DFT results

PET-MAD-S 1.6+D3(BJ) (machine-learned potential) run on tetragonal carbon dioxide (P42/mnm, #136) (remark: without LO-TO splitting) finished: highest zone-center phonon frequency = 2276 cm⁻¹ [measured: CO2 (alpha-CO2 (cubic), Pa-3): highest zone-centre phonon 2344 cm⁻¹ (film, 65 K, infrared transmission spectroscopy)]
rVV10 run on coronene (C24H12) (remark: without LO-TO splitting) finished: highest zone-center phonon frequency = 3118 cm⁻¹
PET-OMat-S+D3(BJ) (machine-learned potential) run on trigonal Ba1 Fe1 O6 Se1 (P312, #149) (remark: without LO-TO splitting) finished: highest zone-center phonon frequency = 667 cm⁻¹
SevenNet-l3i5 (machine-learned potential) run on tetragonal Cr1 Pt6 Tl1 (P4/mmm, #123) (remark: without LO-TO splitting) finished: highest zone-center phonon frequency = 223 cm⁻¹
DFT-PBEsol run on orthorhombic Mg1 S4 Se1 Zn4 (Imm2, #44) (remark: without LO-TO splitting) finished: highest zone-center phonon frequency = 396 cm⁻¹
PET-OMat-S (machine-learned potential) run on hexagonal Al3 Hf2 Ru1 (P63/mmc, #194) (remark: without LO-TO splitting) finished: highest zone-center phonon frequency = 481 cm⁻¹
r2SCAN+D3(BJ) run on monoclinic C10H16N4O4 (P21/c, #14), at p = 1 GPa (remark: without LO-TO splitting) finished: highest zone-center phonon frequency = 3241 cm⁻¹
PBEsol+D3 run on GeSSe (Ima2) (remark: without LO-TO splitting) finished: highest zone-center phonon frequency = 412 cm⁻¹
rVV10 run on Mn2Ir4TlAl (P4/mmm) (remark: not the ground state; without LO-TO splitting) finished: highest zone-center phonon frequency = 336 cm⁻¹
PET-OMat-S (machine-learned potential) run on orthorhombic Co1 Ni1 Ru1 V1 (Pmmm, #47) (remark: without LO-TO splitting) finished: highest zone-center phonon frequency = 255 cm⁻¹
MACE-MPA-0 (machine-learned potential) run on hexagonal Ni6 Sn1 Zn1 (P-6m2, #187) (remark: without LO-TO splitting) finished: highest zone-center phonon frequency = 251 cm⁻¹
DFT-HSE06 run on tetragonal Fe1 Mg1 Sc2 (P4/mmm, #123), +1% (001) biaxial strain (remark: without LO-TO splitting) finished: highest zone-center phonon frequency = 296 cm⁻¹